DFT results

Formula, Space group, Functional, Remark, E_f [eV per atom], observed
orthorhombic Mg4ZnS2Te3, Imm2, BEEF-vdW, -, -1.0, -
triclinic CsAuSe2O8, P-1, r2SCAN, -, -0.8, -
LiScAuIn, F-43m, PBEsol, -, -0.7, -
orthorhombic TiCuGaAl, Pmmm, r2SCAN, -, -0.4, -
rhombohedral Ba2LaTaSe6, R-3, PBEsol, -, -1.5, -
orthorhombic Ca2Cl3F, Pmn21, r2SCAN, -, -3.1, -
Be4SeTe3, P-4m2, LDA, -, -0.5, -
tetragonal ordered Hf0.5Ti0.5O2, I-4m2, r2SCAN, -, -3.5, "HfTiO4 (orthorhombic alpha-PbO2 type, disordered, Pbcn): formation enthalpy = -2034 kJ/mol (powder, 298 K, oxide-melt solution calorimetry with tabulated oxide enthalpies)"
tetragonal ZrTi2B2, I4/mmm, HSE06, doubtful: it includes the strain energy of another functional's geometry, -0.5, -
Sr3Ag2Cu2P4, P-3m1, r2SCAN, -, -0.7, -
hexagonal HfPt6Si4, P-6m2, r²SCAN+SOC, -, -0.7, -
triclinic ordered Si1.75Ge1.25P4, P1, r²SCAN+D3(BJ)-ATM, doubtful: it includes the strain energy of another functional's geometry, 0.0, -
monoclinic Cs2PuBrCl5, Cm, TM, doubtful: it includes the strain energy of another functional's geometry, -2.1, -
Cs3FCl2, P-3m1, BLYP, -, -2.3, -
tetragonal Cs2K2Mg4Bi3Sb, I4mm, PET-OMat-S (machine-learned potential), -, -0.5, -
AgHg2GaTe4, I-42m, PBEsol, -, -0.2, -
cubic Zn2Y, Fd-3m, mBEEF, -, -0.4, "Zn2Y (Imma): formation enthalpy = -143.8 kJ/mol, or -0.4968 eV/atom (powder, 298 K, zinc vapour pressure by dew point)"
monoclinic Al2Cu2S2TeSe, Cm, MACE-MPA-0 (machine-learned potential), -, -0.5, -
rhombohedral ZnB2SiO6, R-3, RPA@r²SCAN, -, -2.5, -
orthorhombic Rb2CdFCl3, Immm, r2SCAN, -, -2.1, -
tetragonal BaCaMo2O8, I-4, vdW-DF2, -, -2.9, -
rhombohedral TiV2MoO6, R3, r2SCAN, doubtful, -2.6, -
tetragonal Lu2SbTe, P4/mmm, PET-OMAD-S (machine-learned potential), -, -1.0, -
LaCuO, P4/nmm, mBEEF, -, -2.0, -
tetragonal ordered Ge0.625Sn0.375, P-4m2, HSE06, doubtful: it includes the strain energy of another functional's geometry, 0.1, -
trigonal Ba2Au, P-3m1, r²SCAN+SOC, -, -0.6, -
Sr2AgZn, Fm-3m, MACE-MPA-0 (machine-learned potential), -, -0.2, -
rhombohedral Ca2PtBi3, R32, r2SCAN, doubtful: this method may have relaxed the cell to another structure than the given one, -0.5, -
La5AgS8, F-43m, revTPSS, doubtful: it includes the strain energy of another functional's geometry, -1.9, -
tetragonal W4GaGe, P4/mmm, LDA, doubtful: it includes the strain energy of another functional's geometry, 0.2, -
tetragonal NbTi2Ru3, P4/mmm, OFR2, -, -0.6, -
half-Heusler NbIrGe, -, MACE-MPA-0 (machine-learned potential), -, -0.5, -